Calculated properties

tetragonal MnIn$_2$ intermetallic in P4/mmm, #123
functional: HSE06 hybrid DFT
net magnetic moment: 1.3 μB per atom

trigonal gallium carbide Ga$_2$C in P-3m1, #164
functional: r2SCAN-L
calculated band gap: 0.0 eV

ZrPd3Si2 in P6/mmm
functional: HISS
volume: 16 Å³ per atom

monoclinic ordered ThSi$_{0.25}$Ge$_{0.75}$Se in C2/m, #12
functional: MACE-MPA-0 (machine-learned potential)
volume: 24 Å³ per atom

tetragonal scandium gallium nitride Sc$_2$GaN$_3$ in I4/mmm, #139, pressurized to 3 GPa
functional: r2SCAN meta-GGA
remark: without LO-TO splitting
highest zone-center phonon frequency: 684 cm⁻¹

monoclinic silver diphosphide in P2$_1$/c, #14
functional: HSE06 hybrid DFT
calculated smallest direct gap: 1.385 eV

tetragonal ordered In$_{0.5}$Al$_{0.5}$N in I-42d, #122, under uniaxial strain of -1.5% in the [001] direction
functional: SevenNet-0 (machine-learned potential)
volume: 13 Å³ per atom

monoclinic AlGa$_3$SnAs$_2$Se in Cm, #8
functional: r2SCAN meta-GGA
highest zone-centre vibration of the computed cell: 347.7 cm⁻¹
energy of mixing from Ga4SnAs2Se and Al4SnAs2Se in the I-42m structure: -0.616 meV/atom

monoclinic TiPt$_2$S$_3$Se$_3$ in Cm, #8, -2.25% equibiaxial strain in (001)
functional: r2SCAN+D3(BJ)-ATM
volume: 20 Å³ per atom

monoclinic BiSbV$_2$O$_8$ in P2, #3, +3% equibiaxial strain in (100)
functional: HSE06 hybrid DFT
calculated smallest direct gap: 3.623 eV

tetragonal tungsten digermanide in I4/mmm, #139, under uniaxial strain of -0.5% in the [110] direction
functional: optB88-vdW
remark: without LO-TO splitting
highest zone-center phonon frequency: 250 cm⁻¹

MnFe2ZnN in P4/mmm
functional: N12
volume: 10 Å³ per atom

cubic SbRh$_3$ in Pm-3m, #221, (001)-plane biaxial strain: +2.4%, cell clamped out of plane
functional: HSE06 hybrid DFT
lowest optical phonon at the zone centre (negative if imaginary): 100.5 cm⁻¹

LuY4 in I4/m, on the lattice of LaY4
functional: DFT (PBEsol)
density of states within about 0.2 eV of the Fermi level: 1.584 states/eV per atom
Drude plasma energy (mean over directions): 3.704 eV
Drude plasma energy (in the basal plane): 3.528 eV
Drude plasma energy (along c): 4.032 eV
resistivity times mean free path, ρλ (mean over directions): 12.04 10⁻¹⁶ Ω m²
resistivity times mean free path, ρλ (in the basal plane): 13.21 10⁻¹⁶ Ω m²

monoclinic ScHOSe in P2$_1$/m, #11
functional: GW (G0W0@r2SCAN)
calculated band gap: 2.9 eV

triclinic BaCuAgSnS$_3$Se in P1, #1
functional: PET-MAD-S 1.6 (machine-learned potential)
elastic Debye temperature: 209.0 K

orthorhombic NbRuIrCo intermetallic in Pmmm, #47
functional: HSEsol
volume: 13 Å³ per atom

trigonal cadmium mercury zinc sulfide Cd$_2$HgZn$_3$S$_6$ in P3m1, #156, -2% equibiaxial strain in (10-10)
functional: PET-MAD-S 1.6+D3(BJ) (machine-learned potential)
energy relative to the unstrained cell: 5.557 meV/atom
mean in-plane stress, positive in tension: -2.018 GPa

tetragonal europium silver silicide EuAg$_2$Si$_2$ in I4/mmm, #139
functional: PET-OMat-S (machine-learned potential)
lowest optical phonon at the zone centre (negative if imaginary): 87.86 cm⁻¹

RuSeF in P3m1
functional: rVV10
bulk modulus: 52 GPa

LaSnSbS6 in P312
functional: MACE-MPA-0 (machine-learned potential)
bulk modulus: 54 GPa

tetragonal Cu$_2$IrHg intermetallic in P4/mmm, #123, with the lattice vectors of Cu$_2$IrZn
functional: MS-B86bl
calculated band gap: 0.0 eV

rhombohedral gallium monosulfide in R-3m, #166, +2.25% shear deformation between [11-20] and [0001]
functional: r2SCAN+D3(BJ)
remark: without LO-TO splitting
highest zone-center phonon frequency: 367 cm⁻¹
expt.: GaS (3R rhombohedral R-3m): highest zone-centre phonon 362 cm⁻¹ (film, Raman)

tetragonal silver bismuth sulfide Ag$_3$BiS$_4$ in I-42m, #121
functional: PET-MAD-S 1.6 (machine-learned potential)
volume: 25 Å³ per atom

LiSr2NTe in P4/mmm
functional: r2SCAN meta-GGA
formation energy: -1.2 eV per atom

monoclinic ordered SnSi$_{0.5}$Ge$_{0.5}$Se$_3$ in P2$_1$, #4
functional: r2SCAN+rVV10
volume: 27 Å³ per atom

TiNiSi4 in P4/mmm
functional: DFT (PBEsol)
resistivity times mean free path, ρλ (in the basal plane): 17.76 10⁻¹⁶ Ω m²
resistivity times mean free path, ρλ (along c): 13.22 10⁻¹⁶ Ω m²
Poisson's ratio (Hill average): 0.229
longitudinal speed of sound in a polycrystal: 8.176 km/s
transverse speed of sound in a polycrystal: 4.847 km/s
elastic Debye temperature: 656.4 K

trigonal cesium scandium cadmium iodide CsScCdI$_6$ in P312, #149
functional: DFT (PBEsol)
elastic constant C33: 11.68 GPa
elastic constant C44: 4.02 GPa
Poisson's ratio (Hill average): 0.340
longitudinal speed of sound in a polycrystal: 1.972 km/s
transverse speed of sound in a polycrystal: 0.970 km/s
elastic Debye temperature: 90.13 K

trigonal Pt$_3$In$_2$Cu intermetallic in P-3m1, #164
functional: r2SCAN+SOC
formation energy: -0.2 eV per atom

tetragonal Ti$_2$HfBi intermetallic in P4/mmm, #123
functional: DFT (PBEsol)
formation energy: -0.2 eV per atom

hexagonal potassium lanthanum oxide KLaO$_2$ in P6$_3$/mmc, #194
functional: PBE0
volume: 19 Å³ per atom
expt.: KLaO2 (R-3m): volume 18.49 Å³/atom (diffraction)

Mg2GaPN4 in Pmn21
functional: DFT (PBEsol)
bulk modulus: 164 GPa